Computed values

crystal  space group  case  functional  volume [Å³ per atom]  experiment
Ir2 Ru1 W1  I-4m2  -  HSE12s  14  -
B2 Ge1 O6 Pb1  R-3  -  r2SCAN+rVV10  11  -
L12 MnNi3  Pm-3m  -2% uniaxial strain along [001]  PET-OMat-S (machine-learned potential)  11  unstrained MnNi3 (Pm-3m): volume = 11.60 Å³/atom (diffraction)
MoF3  C2/m  -  r2SCAN+rVV10  11  MoF3 (Pm-3m): volume = 14.81 Å³/atom (diffraction)
B2 N1 P1  Pmn21  at p = 9 GPa  GFN1-xTB (tight binding)  8  -
W2AgRh  Pmm2  -  HSE06  15  -
As4 Ca2 Cs3 Rb1 Sr2  Fmm2  -  rev-vdW-DF2  39  -
O2 S1 Zr3  P63/mmc  -  PBEsol  13  -
Sc4Co  I4/m  +1% biaxial strain in the (100) plane  r2SCAN  21  -
B6 Nb2 Ta1  R-3m  -  rev-vdW-DF2  9  -
Ge1 Si1 Sn1  P-3m1  +4.5% isotropic strain within the (0001) plane  r2SCAN  28  -
Pd5 Ru1 Si4 Ta2  I4/mmm  -  HISS  14  -
thallium astatide  Fm-3m  -  PBEsol  43  -
chalcopyrite-type zinc germanium phosphide  -  -1% isotropic strain within the (001) plane  PBEsol  19  unstrained ZnGeP2 (I-42d): volume = 20.05 Å³/atom (diffraction)
SrInO6I  P312  -  GAM  15  -
Au1 In1 Ni2  P4/mmm  -  r2SCAN  14  -
cuprous oxide  Pn-3m  at p = 2 GPa  rigid-ion Morse (force field)  13  Cu2O (Pn-3m) at ambient pressure: volume = 12.97 Å³/atom (diffraction)
Fe1 Nb1 Pd1 Pt1  I-4m2  -  PBEsol  14  -
Pb3SnSe4  R-3m  -3% biaxial strain in the (0001) plane  GFN1-xTB (tight binding)  25  -
3C-aluminum nitride  -  -  PET-OMat-S (machine-learned potential)  11  AlN (P63mc): volume = 10.43 Å³/atom (diffraction)
Mg2 S1 Te4 Zn3  R3m  -  PET-MAD-S 1.6 (machine-learned potential)  29  -
S1 Ti2  P-3m1  -  r2SCAN+SOC  16  S1 Ti2 (Pnnm): volume = 14.72 Å³/atom (diffraction)
Hf1 Mo1 Si1  Fmmm  -  r2SCAN  16  -
Ag2 Au1 Mg3  P4/mmm  -  AM05  18  -